compound  space group  case  functional  remark  result  measured
BaSe2S  P-421m  -  r²SCAN+D4  -  electron effective mass 0.51 m_e  -
Pb3O4  Pbam, orthorhombic  uniaxial strain ∥ [100]: +1%  optB88-vdW  -  electron effective mass 0.60 m_e  -
Ba2CaSe3  P-3m1, trigonal  constrained to the Ba2CaS3 lattice  HSE  -  calculated band gap 2.50 eV  -
SnPb5SeTe5  Pm, monoclinic  -  GW (G₀W₀@r²SCAN)  -  calculated band gap 0.67 eV  -
Si13C  I-4m2, tetragonal  -  GGA-PBEsol  -  density of states within about 0.4 eV of the Fermi level 0.070 states/eV per atom  -
ZnSiSbAs  I212121  -  r²SCAN  -  formation energy -0.11 eV/atom  -
K2AgAuTe2  P-6m2, hexagonal  -  GGA-PBEsol  without LO-TO splitting  highest zone-center phonon 154 cm-1  -
InGaAl5P7  R3m, rhombohedral  biaxial ε_∥ = -1%, (0001) plane  SCAN+rVV10  -  calculated smallest direct gap 1.903 eV  -
chalcopyrite MgGeAs2  -  -  GW (G₀W₀@HSE06)  -  calculated band gap 1.88 eV  -
ScNi4As2  P42/mnm, tetragonal  -  GGA-PBEsol  -  calculated band gap 0.00 eV  -
K2SnSeTe  P21/m, monoclinic  uniaxial strain ∥ [010]: +2.25%  HSE  -  volume 40.4 Å³/atom  -
TlNiF3  Pm-3m, cubic  constrained to the TlPdF3 lattice  r²SCAN  -  bulk modulus 46 GPa  -
MgIn2Se2Te2  C2, monoclinic  -  SevenNet-0 (machine-learned potential)  without LO-TO splitting  highest zone-center phonon 243 cm-1  -
CO2  Pbcn, orthorhombic  at 2 GPa  B1WC  -  calculated smallest direct gap 8.331 eV  -
TiGa3  Pm-3m  on the lattice of TiAl3  HSE  -  bulk modulus 105 GPa  -
CoNi5  C2/m, monoclinic  -  GGA-PBEsol  -  volume 10.4 Å³/atom  -
FeGaO4  I41md, tetragonal  biaxial ε_∥ = +0.8%, (001) plane  HSE  -  calculated band gap 0.54 eV  -
Sn3Ge12Si  R3m, rhombohedral  +1.6% (0001) biaxial strain, out-of-plane dimension fixed  r²SCAN  -  energy relative to the unstrained cell 6.083 meV/atom; mean in-plane stress, positive in tension 2.349 GPa  -
In3Ag2Co2Sb3  P3m1, trigonal  at 2 GPa  OFR2  -  volume 20.3 Å³/atom  -
C2H6Hg  P21/c, monoclinic  +2.25% shear deformation between [001] and [010]  rVV10  -  electron effective mass 0.79 m_e  -
In6NSb2PAs2  Cm, monoclinic  -  GGA-PBEsol  -  density of states within about 0.4 eV of the Fermi level 0.152 states/eV per atom  -
Zr3NbCN3  Amm2, orthorhombic  -  LAK  doubtful: it includes the strain energy of another functional's geometry  formation energy -1.47 eV/atom  -
cubic K2SnCl6  Fm-3m  -  HSE06@PBE  -  calculated band gap 3.78 eV  -
TaNb2Ni2Al7  Cm, monoclinic  -  GGA-PBEsol  -  volume 14.9 Å³/atom  -
γ-TiCu  -  -  GGA-PBEsol  -  volume 13.8 Å³/atom  volume 14.22 Å³/atom (diffraction)
ZrS2I2  P-1  +1% biaxial strain in the (001) plane  HSE06+D3  -  lattice constant a 7.242 Å; lattice constant b 7.258 Å; lattice constant c 8.023 Å; density 4.218 g/cm³; mean distance to the nearest neighbour 2.515 Å; shortest distance from Zr to its first shell of neighbours 2.582 Å  -
Pb4Sn2S3Se3  Cm  -  r²SCANh+SOC  doubtful  calculated band gap 0.60 eV  -
Ag2Cr3NbS8  R-3m  spins up-up-down  GGA-PBEsol  -  largest spin moment on one atom 2.686 μB; energy relative to the parallel start 20.86 meV per Cr atom; density of states within about 0.4 eV of the Fermi level 0.346 states/eV per atom; spin polarisation near the Fermi level 18.66 %  -
TaCd12  Im-3  -  MACE-MPA-0 (machine-learned potential)  -  longitudinal speed of sound in a polycrystal 2.810 km/s; transverse speed of sound in a polycrystal 1.157 km/s; elastic Debye temperature 137.5 K  -
BaPdP  P63/mmc, hexagonal  -  MACE-MPA-0 (machine-learned potential)  -  formation energy -0.94 eV/atom  -
Ru4Ag2CuNi5  Cm  Cm order with 22% unlike pairs  GGA-PBEsol  -  magnetic moment 0.22 μB/atom  -
Mn4Ni5  I4/mmm  -  WC  not the ground state  density of states within about 0.2 eV of the Fermi level 1.060 states/eV per atom; spin polarisation near the Fermi level 5.86 %; largest spin moment on one atom 3.339 μB  -